DFT results

According to r2SCAN+D3(BJ)-ATM, Hf3C2P (space group P-3m1) has an average volume per atom of 14.1 Å3/atom.
According to DFT-HSE06, IrCsO2 (space group P-3m1, #164) has an average volume per atom of 15.3 Å3/atom.
At the HSE06+D3(BJ) level, 2H-VTe2 shows an average volume per atom of 23.5 Å3/atom. As measured, VTe2 (C2/m) has a volume of 24.47 Å³/atom (diffraction).
According to DFT (LDA), SnPb3SeTe3 (space group P4/mmm, #123) has an average volume per atom of 30.5 Å3/atom.
According to DFT-r2SCAN, Li3Tl (space group Fm-3m) has an average volume per atom of 18.3 Å3/atom. Experiment gives it a volume of 18.55 Å³/atom (diffraction).
According to vdW-DF3-opt2, Bi2O2Se (space group Immm, #71) has an average volume per atom of 22.7 Å3/atom. When Bi2O2Se (I4/mmm) is measured, the volume is 18.49 Å³/atom (diffraction).
According to DFT-PBEsol, Co5Pt (space group Cmmm) has an average volume per atom of 11.3 Å3/atom.
At the DFT-PBEsol level, WC-type MoN (space group P-6m2) shows an average volume per atom of 9.9 Å3/atom. Experiment gives MoN (P63mc) a volume of 10.01 Å³/atom (diffraction).